Simulation summary

Formula & Space group & System & experiment & Theory & Remark & Highest optical phonon frequency at Γ [cm⁻¹] \\
\hline
cubic Ac₂ZnSn & No. 225 & +1% biaxial strain in the (001) plane, other dimensions held & - & MACE-MPA-0 (machine-learned potential) & without LO-TO splitting & 99 \\
trigonal GaAlSbBi & No. 156 & - & - & PW91 & without LO-TO splitting & 302 \\
ZnTe & P6422 & - & ZnTe (F-43m): highest zone-centre phonon 176.8 cm⁻¹ (inelastic neutron scattering at room temperature) & DFT-PBE & without LO-TO splitting & 185 \\
hexagonal LaCu₂ & No. 191 & - & - & DFT-r2SCAN & without LO-TO splitting & 180 \\